Sc5SeS4 in R-3m; r²SCAN+rVV10; calculated band gap: 0.00 eV
B7AsP6 in R3; hybrid DFT (HSE06); calculated band gap: 1.95 eV
SmTaON2 in Pmn21; GW (G0W0 from r²SCAN) (remark: 4f levels left out); calculated band gap: 2.38 eV
AgRh2Se4 in Fd-3m; r²SCAN+rVV10; calculated band gap: 0.00 eV
monoclinic FeMnO₄Y in P2/m; DFT (r2SCAN); calculated band gap: 0.46 eV
monoclinic Ba₂N₂O₂W in P2₁/c; hybrid DFT (HSE06); calculated band gap: 4.05 eV
BaTaNiSe3 in Cmcm; r²SCAN+rVV10; calculated band gap: 0.00 eV
trigonal CF₂N₂Sr₂ in P3̄m1; hybrid DFT (HSE06); calculated band gap: 5.05 eV
W4Sb3As3Se8 in P3; HSE06+D3; calculated band gap: 0.80 eV
RhMoTe4 in Pmn21; hybrid DFT (HSE06); calculated band gap: 0.00 eV
CsNa2As in Pmmn; hybrid DFT (HSE06); calculated band gap: 0.77 eV
triclinic Ag₃₂FN₁₅O₁₆S₈ in P1; r²SCANh; calculated band gap: 1.78 eV
tetragonal HSn₂Ti₆ in I4/mmm, spin-restricted; DFT (r2SCAN); calculated band gap: 0.00 eV
orthorhombic BaHgS₂ in Pmc2₁; hybrid DFT (HSE06); calculated band gap: 2.10 eV
hexagonal Cs₃GdO₆Sc₂ in P6₃/mcm; r²SCANh; calculated band gap: 3.67 eV
Lu17Al15O48 in R-3; hybrid DFT (HSE06); calculated band gap: 6.03 eV
La6SnTe7 in R3; hybrid DFT (HSE06); calculated band gap: 0.70 eV
Ga2SiO5 in Pnnm; hybrid DFT (HSE06); calculated band gap: 5.16 eV
triclinic As₃Pt₁₀Te₁₇ in P1; DFT (r2SCAN); calculated band gap: 0.00 eV
RaCO3 in P21/m; r²SCAN+rVV10; calculated band gap: 4.79 eV
orthorhombic BMg₂O₅Sc in Pbam; hybrid DFT (HSE06); calculated band gap: 5.57 eV
KSr2Ni5Ge5 in P4/nmm, no spin; r²SCAN+rVV10; calculated band gap: 0.00 eV
Cs2Mg2PtTiSb2O12 in P-1; hybrid DFT (HSE06); calculated band gap: 3.29 eV
Na2ZnSiSe4 in P4/nbm; hybrid DFT (HSE06); calculated band gap: 2.58 eV
trigonal Li₆N₄Zn₃ in P3̄m1; DFT (r2SCAN); calculated band gap: 1.05 eV
NaAg2Mg2Ga3S8 in P2; hybrid DFT (HSE06); calculated band gap: 2.75 eV
trigonal tungstia in P3̄c1; DFT (r2SCAN); calculated band gap: 2.30 eV; vs measured: WO3 (phase not stated): band gap 2.7 eV (indirect, approximate)
monoclinic CsGaS₃ in P2₁/c; hybrid DFT (HSE06); calculated band gap: 3.63 eV; vs measured: optical gap 2.78 eV (at an unstated temperature, by diffuse reflectance spectroscopy, on a powder)
triclinic Br₇Cl₂₄I₁₂NaSb₄ in P1; hybrid DFT (HSE06); calculated band gap: 1.13 eV
YAlH6 in R-3m; DFT (r2SCAN); calculated band gap: 2.57 eV
cubic aluminum monophosphide in Pm3̄n; hybrid DFT (HSE06); calculated band gap: 2.20 eV; vs measured: AlP (F-43m): band gap 2.4 eV (300 K)
cubic GeMg₇S₆Se₂ in Fm3̄m; r²SCAN+rVV10; calculated band gap: 2.14 eV